DFT results

ScZr4In (space group Cmmm) by DFT-r2SCAN => calculated band gap 0.00 eV
Bi4 Ca4 Cs1 K2 Rb1 (space group I4mm), using the CsRbK₂Ca₄Sb₄ cell parameters by DFT-HSE06 => calculated band gap 1.54 eV
NbS2H (space group R3m) by DD-RSH-CAM => calculated band gap 2.43 eV
Ge2 In1 O7 Sc1 (space group C2) by DFT-PBEsol => calculated band gap 2.92 eV
Ba1 O6 Sn2 Ti1 (space group P4mm) by DFT-HSE06 => calculated band gap 2.48 eV
Cr1 Na6 S4 (space group P6₃mc), ferromagnetic by DFT-HSE06 => calculated band gap 1.63 eV
Mg6SSeTe4 (space group P3m1) by DFT-HSE06 => calculated band gap 2.66 eV
Mn3 Sn1 (space group Pm3̄n) by DFT-HSE06 (remark: not the ground state) => calculated band gap 0.00 eV; vs experiment: Mn3 Sn1 (P63/mmc): band gap = 0 eV (a metal, no gap)
In2 S2 Se1 (space group R3̄m), using the Sb₂S₂Se cell parameters by HSE06+D3 => calculated band gap 1.35 eV
O5 Pb2 Sc2 (space group P4/mmm), using the Ba₂Sc₂O₅ cell parameters by DFT-r2SCAN => calculated band gap 1.26 eV
B1 Fe3 (space group I4̄2m), biaxial ε∥ = -3.6%, (100) plane by HISS => calculated band gap 0.00 eV
Pd2Zn3 (space group P-3m1), +1% biaxial strain in the (0001) plane by LDA (VWN) => calculated band gap 0.00 eV
As2 Cs3 In3 (space group R3̄m), using the Cs₃Li₃As₂ cell parameters by DFT-r2SCAN => calculated band gap 0.00 eV
Ge7SiC8 (space group R3m), at 1.5 GPa by DFT (LDA) => calculated band gap 0.00 eV
SrSnO3 (space group Imma), +2% biaxial strain in the (100) plane by DFT-HSE06 => calculated band gap 3.10 eV; vs experiment: unstrained SrSnO3 (Pnma): band gap = 4.0 eV (approximate value)
Cu1 Ga1 Pt1 Zn1 (space group F4̄3m) by mBEEF => calculated band gap 0.00 eV
Bi1 Ge1 Sb1 Se4 (space group Pm), Pm ordered phase, 56% dissimilar pairs by r²SCAN+rVV10 => calculated band gap 0.29 eV
C2H6IAs (space group Pbca) by DD-PBE0+SOC => calculated band gap 4.93 eV
Ca1 Cu2 Se2 (space group P3̄m1), using the CaCu₂S₂ cell parameters by HSE12s => calculated band gap 2.58 eV
Hf4Zr2InBi2 (space group Amm2) by DFT-HSE06 => calculated band gap 0.00 eV
Ruddlesden–Popper Sr3V2O7 (space group I4/mmm), +3.6% uniaxial strain along [100] by WC => calculated band gap 0.00 eV
Zn2RhAl3 (space group R-3m), at 10 GPa by HSEsol => calculated band gap 0.00 eV
Al2 Cu1 Ir1 (space group Cmme), 6 GPa by r²SCAN+SOC => calculated band gap 0.00 eV
Mo6 S8 U1 (space group R3̄), biaxial ε∥ = +1%, (101̄0) plane by SOGGA11 => calculated band gap 0.00 eV
Hg1 Mg3 S1 Se3 (space group Pm) by LMBJ => calculated band gap 2.23 eV
C5 N4 (space group R3c), [11̄00]–[112̄0] shear strain: +6.75% by rev-vdW-DF2 => calculated band gap 5.48 eV
Al10 Cu1 Ni8 Rh1 (space group I4/mmm) by DFT-r2SCAN => calculated band gap 0.00 eV
CoSn (space group C2/m) by HSE12 => calculated band gap 0.00 eV; vs experiment: CoSn (P6/mmm): band gap = 0 eV (metallic, no gap)
stannite Cu2ZnGeS4 (space group I-42m) by DFT-HSE06 => calculated band gap 1.67 eV; vs experiment: band gap = 2.25 eV (stannite, 300 K, direct)
Co8 Mo1 Nb2 W1 (space group P3m1) by PBEsol+DMFT => calculated band gap 0.00 eV
Ga2TeSe (space group P-3m1) by vdW-DF-cx => calculated band gap 0.39 eV; vs experiment: GaTe0.5Se0.5 (alloy, monoclinic, C2/m): band gap = 1.8 eV (nanostructure, photoluminescence)
Co1 Hf1 Mn1 Rh1 (space group F4̄3m), uniaxial [001] strain of +1% by PBEsol+SOC => calculated band gap 0.00 eV